DFT results

- boron thiophosphate in I-4, tetragonal: HSE06@PBE calculated band gap E_g 3.28 eV [experimental value: BPS4 (alloy, Ibam): band gap 3.3 eV (UV-vis-NIR spectroscopy)]
- InGaAlAs₃(11-20) slab in P3m1, trigonal, 8.2 Å film: r2SCAN+rVV10 electron affinity χ 4.00 eV
- selenium in P3₁21, trigonal, neutral Oᵢ, 27-atom cell, from the pure elements: PBE+D3(BJ) formation energy 0.06 eV
- InGa₂P₂As(010) slab in Imm2, orthorhombic, 6.0 Å film: PBEsol nearest-neighbor distance averaged over all atoms 2.419 Å, separation of the film's two opposite outermost atomic planes 4.599 Å, minimum interatomic distance 2.354 Å
- InGa2Al2Sb5 in R3m, (11-20) surface, 4.5 Å film: PBE calculated band gap E_g 1.16 eV
- gallium arsenide(110) slab, 18.1 Å film: HSE06@PBE calculated smallest direct gap 1.459 eV [experimental value: bulk GaAs (F-43m): band gap 1.43 eV (bulk)]
- indium antimonide, (110) thin film, about 9 Å thick, with N for the outermost Sb: PBEsol E_vac − E_F 4.62 eV
- CsNC in Amm2, orthorhombic, neutral Cᵢ, 36-atom cell, from the pure elements: PBEsol formation energy 0.40 eV
- tungsten diphosphide in Cmc2₁, orthorhombic: PBE enthalpy of formation -0.40 eV atom⁻¹
- ordered W₀.₅Mo₀.₅S₁.₇₅Te₀.₂₅ in Cm, monoclinic, neutral V_S (site 2 of 7), 24-atom cell, from the pure elements: PBE (remark: doubtful: it includes the strain energy of another functional's geometry) formation energy 3.09 eV
- GeBiSbSe₄, freestanding sheet: PBE (remark: doubtful) electron affinity χ 5.54 eV
- ordered W₀.₅Mo₀.₅S₂ in P-3m1, trigonal, neutral Moᵢ, 48-atom cell: PBE+D3(BJ) (remark: doubtful: the moment doesn't fit the electron count, so bands are partly filled on this k-mesh) calculated HOMO-LUMO gap 0.000 eV
- ordered Zr₂.₅Ti₀.₅VC₂N₂ in P2/m, monoclinic: PBE average DOS within approximately ±0.4 eV of the Fermi level 0.393 states/eV per atom, mixing energy relative to Ti₃VC₂N₂ and Zr₃VC₂N₂ in the R-3m structure 23.90 meV/atom
- ordered Hf₀.₅Ti₀.₅MoC₂(010) slab in C2/m, monoclinic, 7.8 Å film: PBE E_vac − E_F 3.86 eV
- Hf₃SSe₅ in Cm, monoclinic, freestanding sheet, 3 layers: r2SCAN+D3(BJ) nearest-neighbor distance averaged over all atoms 2.621 Å, thickness between the outermost atoms 15.47 Å, average layer spacing d_avg 6.159 Å
- hexagonal diamond (carbon), (0001) facet, 12.5 Å film, hydrogen-capped: LDA electron affinity χ 0.95 eV